formula  symmetry  case  theory  remark  mean atomic volume [Å^3/atom]  observed
AgBS₂  Cc, no. 9  at 4 GPa  GGA-PBEsol  -  17.0  -
MoTa₂W₃  P2/m, no. 10  -  HSE06  -  16.3  -
Si₆GeCSn₄  C2, no. 5  (001)-plane biaxial strain: +2.4%  PET-MAD-S 1.6 (machine-learned potential)  -  23.2  -
CGeSi₄  Imm2, no. 44  -  GFN1-xTB (tight binding)  -  18.1  -
HfTiB₄  Immm, no. 71  -  r2SCAN+D3(BJ)-ATM+SOC  -  9.2  -
Ga₄N₂PAs  I4̄, no. 82  -  GGA-PBEsol  -  15.6  -
Ca₃SiO₅ (C3S)  P4̄3m, no. 215  -  MACE-MPA-0+D3(BJ) (machine-learned potential)  -  13.7  Ca3SiO5 (Cm): volume = 13.36 Å³/atom (diffraction)
LaAu₂Ga₂  I4/mmm, no. 139  -  GGA-PBEsol  -  20.3  -
HfZrSe₃Te  P3m1, no. 156  (0001)-plane biaxial strain: +1%  rVV10  -  27.6  -
zinc-blende AlAs  F-43m  -  r²SCAN  -  22.9  volume = 22.67 Å³/atom (diffraction)
InGaAl₃As₅  Imm2, no. 44  -  r²SCAN  -  23.9  -
AlGaNP  P1, no. 1  -  HSE06  -  15.2  -
CoFeSb  P4/nmm, no. 129  -  GGA-PBEsol  doubtful: two programs disagree under PBEsol  14.0  -
BeHg2Zn2Se5  I-4m2  -  GGA-PBEsol  -  23.5  -
MgZnHg₂SeTe₃  Pmm2, no. 25  -  HSE06  -  31.7  -
CuSiO₃ (copper(II) metasilicate)  Pmma, no. 51  ε_[010] = +1.5%, uniaxial  r2SCAN+D3(BJ)  not the ground state  11.3  unstrained CuSiO3 (R-3): volume = 15.50 Å³/atom (diffraction)